Simulation summary

LDA run on CaB4O7 (space group P21/c) finished: energy of formation = -2.94 eV/atom; vs experiment: formation enthalpy = -798.8 kcal/mol (single crystal, 298 K)
revPBE run on skutterudite Ru4PrP12 finished: lattice constant a = 8.134 Å; vs experiment: a = 8.052 Å (filled skutterudite)
PBEsol run on Lu5Ge3 (space group P63/mcm, No. 193) finished: volume = 22.2 Å³/atom
B3LYP run on Ba2InSbSe5 (space group Cmc21), on the r2SCAN+rVV10 structure finished: calculated band gap = 1.83 eV; vs experiment: band gap = 1.92 eV (powder)
HSE06+D3, Reuss's bound, as under hydrostatic pressure run on BaMgF4 (space group Cmc21) finished: bulk modulus = 59 GPa; vs experiment: bulk modulus = 60.65 GPa (orthorhombic, 293 K, adiabatic, Hill average of single-crystal constants, ultrasonic pulse)
LAK run on B2 RhSc finished: volume = 17.2 Å³/atom; vs experiment: volume = 16.45 Å³/atom (diffraction)
LAK run on bcc V finished: elastic constant C33 = 215 GPa, elastic constant C44 = 61.7 GPa, elastic constant C66 = 61.7 GPa; vs experiment: C44 = 42 GPa (single crystal)
AM05 run on double perovskite FeNaCs2Cl6 (space group Fm-3m, No. 225) (remark: in its own antiferromagnetic order) finished: net moment = 0.00 μB/atom
PBEsol run on brownmillerite Fe2Ca2O5 finished: volume = 12.0 Å³/atom; vs experiment: volume = 12.40 Å³/atom (diffraction)
optB86b-vdW run on KF (space group Fm-3m) finished: lattice constant a = 5.324 Å; vs experiment: a = 5.35 Å (rock-salt, 298 K)
HSEsol run on KCl finished: isotropic shear modulus = 10.4 GPa, isotropic Young's modulus = 26.3 GPa, isotropic Poisson's ratio = 0.269, elastic constant C11 = 44.6 GPa, elastic constant C12 = 6.2 GPa, elastic constant C13 = 6.2 GPa; vs experiment: shear modulus = 9.4 GPa (sylvite, single crystal, 298 K), Young's modulus = 23 GPa (polycrystal, 298 K), Poisson's ratio = 0.27 (cubic, polycrystal, 293 K), C11 = 40.3 GPa (300 K), C12 = 7.04 GPa (single crystal, 298 K, adiabatic)
HSE06 run on B2 RuSc finished: energy of formation = -0.67 eV/atom; vs experiment: formation enthalpy = -0.4612 eV/atom (powder, direct synthesis calorimetry)
r2SCAN run on Ag2KSbS4 (space group I-42m, No. 121) finished: cohesive energy = 3.10 eV per atom
HSEsol run on GdSi (space group Pnma) finished: energy of formation = -0.89 eV/atom
BEEF-vdW run on spinel Cr2HgSe4 finished: spin moment of Cr = 2.96 μB; vs experiment: ordered moment = 3 μB (for Cr, 2 K, saturation magnetization per Cr ion)
PBEsol run on ZnCr2Se4 (space group Fd-3m) finished: volume = 20.0 Å³/atom
revPBE+D3 run on C15 Fe2Zr finished: isotropic shear modulus = 77.6 GPa, isotropic Young's modulus = 202 GPa, isotropic Poisson's ratio = 0.299, elastic constant C11 = 247 GPa, elastic constant C12 = 127 GPa, elastic constant C13 = 127 GPa; vs experiment: shear modulus = 75.6 GPa (longitudinal and transverse sound velocities), Young's modulus = 186 GPa (polycrystal, sound velocities), Poisson's ratio = 0.26 (polycrystal, derived from the sound-velocity E and G of Okada et al.)
HSE06+D3 run on NdIr2 (space group Fd-3m) finished: energy of formation = -0.81 eV/atom; vs experiment: formation enthalpy = -203 kJ/mol (give or take 0.016, by direct synthesis calorimetry)
MS2 run on elpasolite BiNaCs2Cl6 finished: volume = 32.1 Å³/atom; vs experiment: volume = 31.87 Å³/atom (298 K, diffraction)
HSE06+D3 run on rhombohedral Sb2Te3 (space group R-3m) finished: Debye temperature = 220 K; vs experiment: Debye temperature = 160 K (trigonal, 80 K)
BLYP run on pyrite-type MnTe2 (space group Pa-3, No. 205) finished: calculated band gap = 0.00 eV
vdW-DF2 run on CeTl2P2S7 (space group P21/c, No. 14) finished: calculated least direct gap = 0.54 eV
r2SCAN+D4, Reuss's bound, as under hydrostatic pressure run on MnSiO3 (space group P21/c, No. 14) finished: bulk modulus = 69 GPa; vs experiment: bulk modulus = 102 GPa (clinopyroxene P21/c)
vdW-DF3-opt2 run on Mg3Al2Si3O12 (space group Ia-3d) (remark: without LO-TO splitting) finished: top optical phonon = 1034 cm-1
vdW-DF2 run on L12 Rh3Th finished: volume = 19.5 Å³/atom; vs experiment: volume = 17.73 Å³/atom (diffraction)
HSEsol run on trirutile Ta2ZnO6 finished: electronic permittivity = 4.72
r2SCAN run on berthierite (FeSb2S4) (space group Pnma) finished: spin moment of Fe = 3.37 μB
B3LYP run on SnGaKSe4 (space group I222, No. 23), at the r2SCAN+rVV10 geometry finished: calculated least direct gap = 2.92 eV; vs experiment: SnGaKSe4 (γ, cubic, Pa-3): band gap = 2.1 eV
r2SCAN+D3 run on ottemannite Sn2S3 finished: energy of formation = -0.52 eV/atom; vs experiment: formation enthalpy = -254 kJ/mol (at 298 K, by Knudsen effusion)
r2SCAN0 run on ThSi (space group Pnma) finished: energy of formation = -0.85 eV/atom; vs experiment: formation enthalpy = -126 kJ/mol (298 K)
PBE0 run on Ag (space group Fm-3m) finished: volume = 17.7 Å³/atom; vs experiment: volume = 17.06 Å³/atom (diffraction)
HSE06 run on NiO (space group Fm-3m), on the r2SCAN+U structure finished: calculated least direct gap = 4.99 eV; vs experiment: NiO (R-3m): band gap = 4.0 eV (powder, O K-edge x-ray emission and absorption)